C6H13Cl2CoN5O4 (P-1): theory against experiment

Volume
- measured: 10.00 Å³/atom (298 K, diffraction)
- calculated, r2SCAN+rVV10: 9.49 Å³/atom